First-principles data

[PBEsol] β-gallium(III) oxide(100) slab in C2/m, 11.9 Å thick: ionization potential = 7.07 eV
[r2SCAN] RbCuTe in P4/nmm, (100) surface, 11.8 Å film: ionization potential = 2.91 eV
[optB86b-vdW] MoSeTe in C2/m, free-standing 2D crystal, 2-layer stack: ionization potential = 5.14 eV
[PBEsol] monoclinic zirconium dioxide(001) slab, 10.4 Å thick: ionization potential = 7.05 eV
[PBEsol] GeSc2SeTe3(010) slab in Imm2, 5.7 Å thick: ionization potential = 4.43 eV
[rev-vdW-DF2] BiPTa2O4S4 in Cm, free-standing 2D crystal, 1-layer (remark: doubtful): ionization potential = 6.56 eV
[PBEsol] NaKH2(110) slab in P4/mmm, 7.7 Å thick: ionization potential = 3.69 eV
[PBE+D3(BJ)] Sn3S2Se4 in Cm, free-standing 2D crystal, 2-layer stack (remark: doubtful): ionization potential = 5.85 eV
[PW91] Bi2Sb2Te5Se, free-standing 2D crystal (remark: doubtful): ionization potential = 4.94 eV
[PBE] cesium hexaiodostannate double perovskite(111) slab, 7.0 Å thick: ionization potential = 5.78 eV; vs measured: Cs2SnI6 (Fm-3m): ionisation energy = 5.92 eV (approximate value, X-ray photoelectron spectroscopy)
[PBE+D3(BJ)] Zn2PBr in P3m1, free-standing 2D crystal, 2-layer stack (remark: doubtful): ionization potential = 3.98 eV
[rev-vdW-DF2] CdSnSSe in R3m, free-standing 2D crystal, 2-layer stack (remark: doubtful): ionization potential = 5.40 eV
[r2SCAN] AlGa2AsSb2(100) slab in Imm2, 8.6 Å thick: ionization potential = 4.88 eV
[PBE] Al2In3P3As2(11-20) slab in R3m, 6.2 Å thick: ionization potential = 5.29 eV
[PBE0@PBE] MgSr2H6(10-10) slab in P-3m1, 9.4 Å thick: ionization potential = 3.82 eV
[PBE] GaAlAsSb in P3m1, (11-20) surface, 8.3 Å film: ionization potential = 5.00 eV
[PW91] ZnMg2O3(001) slab in Immm, 18.1 Å thick: ionization potential = 4.10 eV
[LDA] α-GeSe in Pnma, sheet, 1 layer: ionization potential = 4.38 eV; vs measured: GeSe (orthorhombic (GeS-type, Pnma)): ionisation energy = 5.47 eV (photoemission)
[PBE] Al2GaN3(100) slab in Cmc21, 14.1 Å thick: ionization potential = 5.88 eV
[LDA] CuPt-ordered AlGaAs2(11-20) slab in R3m, 6.0 Å thick: ionization potential = 5.32 eV
[HSE06@PBE] Mg4SSe3(11-20) slab in P-6m2, 6.7 Å thick: ionization potential = 6.11 eV
[WC] α-cristobalite silicon dioxide(001) slab, 5.3 Å thick: ionization potential = 7.74 eV; vs measured: SiO2 (amorphous): ionisation energy = 9.4 eV
[PBE] In3P2As(11-20) slab in P3m1, 8.4 Å thick: ionization potential = 5.16 eV
[rev-vdW-DF2] Sc2Ge2S5 in P-3m1, sheet, 2 layers: ionization potential = 6.19 eV